[r²SCAN] K2NaOBr in P4/mmm, (210) surface: surface energy = 0.38 J/m²
[r²SCAN] Mg2Ni9O13 in Cm: bulk modulus = 192 GPa
[r²SCAN] Zr2TiN in Immm: formation energy = -1.04 eV per atom
[r²SCAN+U] MoP3O9 in Cc: shear modulus = 36 GPa, Young's modulus = 88 GPa
[r²SCAN] V5P2N in Pbam: shear modulus = 127 GPa, Young's modulus = 322 GPa
[r²SCAN] NaTl2InF6 in Fm-3m: shear modulus = 23 GPa, Young's modulus = 59 GPa
[r²SCAN] monoclinic Gd2MoO6: shear modulus = 55 GPa, Young's modulus = 142 GPa
[r²SCAN+U] CaFeO(AsO4) in P212121: largest atomic moment = 3.83 μB, magnetisation = 0.00 T, lead of parallel spins over the best other order = -82 meV per magnetic atom
[r²SCAN+U] β-iron sesquioxide: largest atomic moment = 3.97 μB, magnetisation = 0.00 T, lead of parallel spins over the best other order = -126 meV per magnetic atom; vs observed: ordered moment 4.02 μB (for Fe, 10 K, neutron powder diffraction); Fe2O3 (maghemite): saturation magnetisation 0.478 T (300 K)
[r²SCAN+U] Li3Co2FeO6 in C2/m (remark: the magnetic order is undecided): magnetic moment = 0.08 μB per atom
[r²SCAN] Ruddlesden-Popper Sr2ZrO4 in I4/mmm: formation energy = -3.38 eV per atom
[r²SCAN] Fe3Al2Si3 in P-1: shear modulus = 132 GPa, Young's modulus = 321 GPa; vs observed: shear modulus 102 GPa (polycrystal, 98% dense, ultrasonic sound velocities), Young's modulus 249 GPa (polycrystal, 98% dense, ultrasonic sound velocities)
[r²SCAN+rVV10] Na3AsS4 (sodium tetrathioarsenate) in I-43m: formation energy = -0.93 eV per atom
[r²SCAN] K2NaAlAs2 in Ibam: formation energy = -0.73 eV per atom
[r²SCAN] Ba8As5H in C2: magnetic moment = 0.00 μB per atom
[r²SCAN] BaCN2 in R-3c, (11-20) surface: ionization energy = 4.17 eV
[r²SCAN] CaAuP in P63/mmc: formation energy = -1.01 eV per atom
[r²SCAN] Y3Os in Pnma: bulk modulus = 67 GPa
[G0W0 from r²SCAN (with r²SCAN's spin-orbit coupling added)] Sr6ZrO8 in Fm-3m: calculated least direct gap by G0W0 with spin-orbit coupling = 6.00 eV, calculated excess of the least direct gap over the band gap by G0W0 with spin-orbit coupling = 0.00 eV
[r²SCAN] Cu3VSe2S2 in Cmm2: energy to give off solid Se = 0.74 eV per Se atom, mass that the first step gives off as Se = 27.3 %
[r²SCAN] Ta2Si in I4/mcm, no spin: shear modulus = 123 GPa, Young's modulus = 314 GPa
[r²SCAN] Y10NiAl3 in P63/mmc: formation energy = -0.28 eV per atom
[r²SCAN] LiCa3OsO6 in R-3c: shear modulus = 62 GPa, Young's modulus = 157 GPa
[r²SCAN] Ti2NbPd(103) surface in P4/mmm: work function = 4.04 eV